Simulation summary

1. Fe-In-Cd compound Fe3InCd2 (P4/mmm): DFT (LDA) orbital part of the moment on the most strongly magnetic element 0.077 Bohr magnetons, ν (Hill average) 0.329, longitudinal acoustic velocity (polycrystalline average) 4.609 km/s, polycrystalline shear wave velocity 2.327 km/s, Debye temperature ΘD from the average sound velocity 317.1 K
2. coesite (SiO2) (C2/c), -0.8% biaxial strain in the (010) plane: mBJ theoretical minimum direct energy gap 8.299 eV [lab value: unstrained SiO2 (P42/mnm): optical gap 8.75 eV (single crystal, 290 K, optical absorption threshold)]
3. ordered In0.25Al0.75N (Pm), biaxial ε∥ = +3%, (001) plane: GW (G0W0 from PBE) theoretical Eg 3.2 eV
4. PbMgSeTe (P2/m): DFT-r2SCAN hole conductivity effective mass (directional harmonic mean) 0.289 m_0
5. C6H8N2 (P21/c), at p = 4.5 GPa: r²SCAN+D3(BJ) theoretical Eg 2.5 eV
6. Ni2In3 (P-3m1), +2.4% uniaxial strain along [0001]: DFT-HSE06 density of states within about 0.2 eV of the Fermi energy 0.253 states/eV per atom
7. CsLiHg4Bi2 (P3m1): DFT-PBEsol formation enthalpy -0.2 eV/atom
8. ordered Cs0.25Rb0.75GdS2 (R-3m): DFT-PBEsol hole conductivity effective mass (directional harmonic mean) 0.492 m_0, isotropic shear modulus μ (Hill approximation) 26.51 GPa, VRH Young's modulus 66.34 GPa, C11 84.10 GPa, C12 23.65 GPa, C13 26.03 GPa
9. NaBaOH (P4/nmm): HLE16 average electron effective mass 0.75 m_0
10. niobium monosulfide (P-6m2), uniaxial [1-100] strain of -0.75%: SCAN+rVV10 density of states within about 0.2 eV of the Fermi energy 0.587 states/eV per atom, average electron speed at the Fermi level 6.010 10⁵ m/s, E_strain 0.723 meV atom⁻¹, uniaxial stress (+ tensile, − compressive) -1.842 GPa
11. calcium cobalt oxide Ca3Co2O6 (R-3c): DFT-r2SCAN unit-cell parameter a 9.050 Å, unit-cell parameter c 10.41 Å, ρ 4.508 g/cc, average nearest-neighbour interatomic distance 2.039 Å [lab value: a = 9.073, c = 10.383 Å (rhombohedral, 35 K, hexagonal setting, powder neutron diffraction)]
12. InGa6P3As4 (R3m), +3% (0001) biaxial strain, out-of-plane dimension fixed: DFT-r2SCAN hole conductivity effective mass (directional harmonic mean) 0.131 m_0, E_strain 21.76 meV atom⁻¹, average in-plane stress (tensile positive) 4.924 GPa
13. manganese technetium fluoride MnTcF6 (Fm-3m), AFM, alternating (111) planes: DFT-r2SCAN (remark: doubtful: a missing or small moment may come from starting with too little spin, or none) volume per atom 16 A^3/atom
14. Au6ZnGa (Cmmm): BEEF-vdW volume per atom 18 A^3/atom
15. Mg4Pt2Ag (R-3m): PET-OMat-S (machine-learned potential) isotropic shear modulus μ (Hill approximation) 32.31 GPa, VRH Young's modulus 85.43 GPa, C11 127.2 GPa, C12 67.48 GPa, C13 52.55 GPa, C33 121.5 GPa
16. hexagonal close-packed argon: SevenNet-l3i5+D3(BJ) (machine-learned potential) volume per atom 41 A^3/atom